First-principles data

NbReSi (P-62m) was studied in r2SCAN (remark: metallic, and in good metals electrons carry most of the heat), where its B/G equals 1.97, its speed of longitudinal sound waves equals 6.19 km s⁻¹, its shear wave velocity equals 3.40 km s⁻¹, its average sound velocity equals 3.79 km s⁻¹, its Debye temperature equals 460 K and its κ$_{min}$ equals 1.2 W/(m·K). Experiment gives it a Debye temperature of 331 K (hexagonal ZrNiAl-type, calorimetric, heat capacity).
Within r2SCAN, Y$_{4}$Co$_{2}$InGe$_{4}$ (C2/m, monoclinic) (remark: metallic, and in good metals electrons carry most of the heat) is found to have a B/G of 1.45, a speed of longitudinal sound waves of 5.15 km s⁻¹, a shear wave velocity of 3.09 km s⁻¹, an average sound velocity of 3.42 km s⁻¹, a Debye temperature of 376 K and a κ$_{min}$ of 0.86 W/(m·K).
PrP (Fm-3m) was studied in r²SCAN+rVV10 (remark: metallic, and in good metals electrons carry most of the heat), where its B/G equals 1.49, its speed of longitudinal sound waves equals 5.35 km s⁻¹, its shear wave velocity equals 3.19 km s⁻¹, its average sound velocity equals 3.53 km s⁻¹, its Debye temperature equals 354 K and its κ$_{min}$ equals 0.74 W/(m·K).
Within r²SCAN+rVV10, CsNd$_{2}$CuSe$_{4}$ (Cmcm, orthorhombic) is found to have a B/G of 1.87, a speed of longitudinal sound waves of 3.78 km s⁻¹, a shear wave velocity of 2.11 km s⁻¹, an average sound velocity of 2.35 km s⁻¹, a Debye temperature of 229 K and a κ$_{min}$ of 0.48 W/(m·K).
Within r2SCAN, CaY$_{2}$PdO$_{6}$ (P2$_{1}$/c, monoclinic) is found to have a B/G of 2.34, a speed of longitudinal sound waves of 6.44 km s⁻¹, a shear wave velocity of 3.36 km s⁻¹, an average sound velocity of 3.76 km s⁻¹, a Debye temperature of 481 K and a κ$_{min}$ of 1.4 W/(m·K).
Within r2SCAN, GdNi3Al9 (R32) (remark: metallic, and in good metals electrons carry most of the heat) is found to have a B/G of 1.32, a speed of longitudinal sound waves of 7.01 km s⁻¹, a shear wave velocity of 4.31 km s⁻¹, an average sound velocity of 4.75 km s⁻¹, a Debye temperature of 562 K and a κ$_{min}$ of 1.4 W/(m·K).
HgCd$_{4}$S$_{5}$ (R3m, rhombohedral) was studied in r²SCAN+rVV10, where its B/G equals 4.08, its speed of longitudinal sound waves equals 3.95 km s⁻¹, its shear wave velocity equals 1.70 km s⁻¹, its average sound velocity equals 1.92 km s⁻¹, its Debye temperature equals 195 K and its κ$_{min}$ equals 0.48 W/(m·K).
Within r2SCAN, La8Ir2Pt3 (C2/m) (remark: metallic, and in good metals electrons carry most of the heat) is found to have a B/G of 2.13, a speed of longitudinal sound waves of 2.61 km s⁻¹, a shear wave velocity of 1.40 km s⁻¹, an average sound velocity of 1.56 km s⁻¹, a Debye temperature of 146 K and a κ$_{min}$ of 0.29 W/(m·K).
Within r2SCAN, garnet-type Ca$_{3}$In$_{2}$Si$_{3}$O$_{12}$ is found to have a B/G of 2.01, a speed of longitudinal sound waves of 7.32 km s⁻¹, a shear wave velocity of 4.00 km s⁻¹, an average sound velocity of 4.46 km s⁻¹, a Debye temperature of 585 K and a κ$_{min}$ of 1.7 W/(m·K).
Within r2SCAN, Ni$_{2}$RhP (Cmcm, orthorhombic) (remark: metallic, and in good metals electrons carry most of the heat) is found to have a B/G of 3.11, a speed of longitudinal sound waves of 6.09 km s⁻¹, a shear wave velocity of 2.89 km s⁻¹, an average sound velocity of 3.25 km s⁻¹, a Debye temperature of 429 K and a κ$_{min}$ of 1.3 W/(m·K).
Ta$_{5}$Cr (C2/m, monoclinic) was studied in r2SCAN (remark: metallic, and in good metals electrons carry most of the heat), where its B/G equals 3.58, its speed of longitudinal sound waves equals 4.22 km s⁻¹, its shear wave velocity equals 1.90 km s⁻¹, its average sound velocity equals 2.15 km s⁻¹, its Debye temperature equals 248 K and its κ$_{min}$ equals 0.68 W/(m·K).
Within r2SCAN, HfTi$_{3}$C$_{2}$Se$_{2}$ (P3m1, trigonal) (remark: metallic, and in good metals electrons carry most of the heat) is found to have a B/G of 1.34, a speed of longitudinal sound waves of 6.72 km s⁻¹, a shear wave velocity of 4.11 km s⁻¹, an average sound velocity of 4.53 km s⁻¹, a Debye temperature of 559 K and a κ$_{min}$ of 1.4 W/(m·K).
SrPdGa2Ge (Cmcm) was studied in r2SCAN (remark: metallic, and in good metals electrons carry most of the heat), where its B/G equals 2.01, its speed of longitudinal sound waves equals 4.33 km s⁻¹, its shear wave velocity equals 2.37 km s⁻¹, its average sound velocity equals 2.64 km s⁻¹, its Debye temperature equals 289 K and its κ$_{min}$ equals 0.68 W/(m·K).
Al3Te4 (R-3m) was studied in r²SCAN+rVV10 (remark: metallic, and in good metals electrons carry most of the heat), where its B/G equals 1.82, its speed of longitudinal sound waves equals 3.48 km s⁻¹, its shear wave velocity equals 1.96 km s⁻¹, its average sound velocity equals 2.18 km s⁻¹, its Debye temperature equals 216 K and its κ$_{min}$ equals 0.46 W/(m·K).
Within r2SCAN, Tb$_{2}$Mn$_{12}$P$_{7}$ (P$\bar{6}$, hexagonal) (remark: metallic, and in good metals electrons carry most of the heat) is found to have a B/G of 1.15, a speed of longitudinal sound waves of 5.37 km s⁻¹, a shear wave velocity of 3.41 km s⁻¹, an average sound velocity of 3.75 km s⁻¹, a Debye temperature of 461 K and a κ$_{min}$ of 1.2 W/(m·K).
Within r2SCAN, Ag5Au4Ge (P4/mmm) (remark: metallic, and in good metals electrons carry most of the heat) is found to have a B/G of 8.95, a speed of longitudinal sound waves of 3.17 km s⁻¹, a shear wave velocity of 0.99 km s⁻¹, an average sound velocity of 1.12 km s⁻¹, a Debye temperature of 129 K and a κ$_{min}$ of 0.42 W/(m·K).
BeO (P42/mnm) was studied in r2SCAN, where its B/G equals 1.52, its speed of longitudinal sound waves equals 11.7 km s⁻¹, its shear wave velocity equals 6.92 km s⁻¹, its average sound velocity equals 7.67 km s⁻¹, its Debye temperature equals 1187 K and its κ$_{min}$ equals 3.8 W/(m·K). Experimentally, BeO (P63mc) has a longitudinal speed of sound of 11910 m/s (porosity 0.006), a transverse speed of sound of 7.41 km/s (298 K) and a Debye temperature of 1173 K.
In2SiS3 (P-1) was studied in r²SCAN+rVV10, where its B/G equals 2.11, its speed of longitudinal sound waves equals 2.78 km s⁻¹, its shear wave velocity equals 1.50 km s⁻¹, its average sound velocity equals 1.67 km s⁻¹, its Debye temperature equals 170 K and its κ$_{min}$ equals 0.38 W/(m·K).
CaH$_{2}$P$_{2}$O$_{7}$ (calcium dihydrogen pyrophosphate) (C2/c, monoclinic) was studied in r2SCAN, where its B/G equals 1.84, its speed of longitudinal sound waves equals 5.91 km s⁻¹, its shear wave velocity equals 3.32 km s⁻¹, its average sound velocity equals 3.69 km s⁻¹, its Debye temperature equals 481 K and its κ$_{min}$ equals 1.3 W/(m·K).
Within r2SCAN, SrPdF6 (R-3m) is found to have a B/G of 2.61, a speed of longitudinal sound waves of 4.50 km s⁻¹, a shear wave velocity of 2.27 km s⁻¹, an average sound velocity of 2.54 km s⁻¹, a Debye temperature of 321 K and a κ$_{min}$ of 0.91 W/(m·K).
Ba3BiSb2O9 (P-3m1) was studied in r2SCAN (remark: metallic, and in good metals electrons carry most of the heat), where its B/G equals 1.95, its speed of longitudinal sound waves equals 5.54 km s⁻¹, its shear wave velocity equals 3.05 km s⁻¹, its average sound velocity equals 3.40 km s⁻¹, its Debye temperature equals 405 K and its κ$_{min}$ equals 1.0 W/(m·K).
Zn$_{2}$Mn(PO$_{4}$)$_{2}$ (P2$_{1}$/c, monoclinic) was studied in r²SCAN+U, where its B/G equals 2.63, its speed of longitudinal sound waves equals 5.59 km s⁻¹, its shear wave velocity equals 2.81 km s⁻¹, its average sound velocity equals 3.15 km s⁻¹, its Debye temperature equals 402 K and its κ$_{min}$ equals 1.1 W/(m·K).
Within r2SCAN, NbIr$_{4}$Zn$_{3}$ (P4/mmm, tetragonal) (remark: metallic, and in good metals electrons carry most of the heat) is found to have a B/G of 2.53, a speed of longitudinal sound waves of 4.92 km s⁻¹, a shear wave velocity of 2.51 km s⁻¹, an average sound velocity of 2.81 km s⁻¹, a Debye temperature of 346 K and a κ$_{min}$ of 0.94 W/(m·K).
ZnMo2O4 (P1) was studied in r²SCAN+U, where its B/G equals 3.43, its speed of longitudinal sound waves equals 5.88 km s⁻¹, its shear wave velocity equals 2.69 km s⁻¹, its average sound velocity equals 3.04 km s⁻¹, its Debye temperature equals 396 K and its κ$_{min}$ equals 1.2 W/(m·K).
Within r²SCAN+rVV10, C$_{13}$H$_{21}$NO$_{2}$ (P$\bar{1}$, triclinic) is found to have a B/G of 2.04, a speed of longitudinal sound waves of 4.02 km s⁻¹, a shear wave velocity of 2.19 km s⁻¹, an average sound velocity of 2.44 km s⁻¹, a Debye temperature of 362 K and a κ$_{min}$ of 1.2 W/(m·K).
Within r2SCAN, CaMgAg$_{2}$ (P4/mmm, tetragonal) (remark: metallic, and in good metals electrons carry most of the heat) is found to have a B/G of 2.27, a speed of longitudinal sound waves of 3.91 km s⁻¹, a shear wave velocity of 2.06 km s⁻¹, an average sound velocity of 2.31 km s⁻¹, a Debye temperature of 247 K and a κ$_{min}$ of 0.58 W/(m·K).
Within r²SCAN+rVV10, Li$_{2}$TlBiBr$_{6}$ (R$\bar{3}$, rhombohedral) is found to have a B/G of 2.05, a speed of longitudinal sound waves of 2.39 km s⁻¹, a shear wave velocity of 1.30 km s⁻¹, an average sound velocity of 1.45 km s⁻¹, a Debye temperature of 135 K and a κ$_{min}$ of 0.27 W/(m·K).
Within r2SCAN, V$_{4}$Ni$_{2}$P$_{3}$ (Amm2, orthorhombic) (remark: metallic, and in good metals electrons carry most of the heat) is found to have a B/G of 1.76, a speed of longitudinal sound waves of 7.29 km s⁻¹, a shear wave velocity of 4.15 km s⁻¹, an average sound velocity of 4.61 km s⁻¹, a Debye temperature of 601 K and a κ$_{min}$ of 1.7 W/(m·K).
Within r2SCAN, Nd$_{4}$B$_{4}$O$_{11}$F$_{2}$ (C2/c, monoclinic) is found to have a B/G of 2.07, a speed of longitudinal sound waves of 6.40 km s⁻¹, a shear wave velocity of 3.47 km s⁻¹, an average sound velocity of 3.87 km s⁻¹, a Debye temperature of 520 K and a κ$_{min}$ of 1.5 W/(m·K).
Within r2SCAN, CrAl$_{3}$ (I4/mmm, tetragonal) (remark: metallic, and in good metals electrons carry most of the heat) is found to have a B/G of 1.13, a speed of longitudinal sound waves of 7.68 km s⁻¹, a shear wave velocity of 4.90 km s⁻¹, an average sound velocity of 5.38 km s⁻¹, a Debye temperature of 654 K and a κ$_{min}$ of 1.6 W/(m·K).
double perovskite Sr$_{2}$MnUO$_{6}$ was studied in r²SCAN+U, where its B/G equals 2.40, its speed of longitudinal sound waves equals 5.31 km s⁻¹, its shear wave velocity equals 2.75 km s⁻¹, its average sound velocity equals 3.08 km s⁻¹, its Debye temperature equals 378 K and its κ$_{min}$ equals 1.0 W/(m·K).
Within r2SCAN, CoNi$_{8}$Rh$_{4}$ (C2/m, monoclinic) (remark: metallic, and in good metals electrons carry most of the heat) is found to have a B/G of 2.20, a speed of longitudinal sound waves of 5.93 km s⁻¹, a shear wave velocity of 3.15 km s⁻¹, an average sound velocity of 3.52 km s⁻¹, a Debye temperature of 461 K and a κ$_{min}$ of 1.3 W/(m·K).